DFT results

## ZnMgO₂ (R3̄m, no. 166)
PBE0@PBE results
theoretical lowest direct band-gap energy E_dir: 5.568 eV
experiment: ZnMgO2 (alloy, P63mc): band gap = 4.5 eV (film)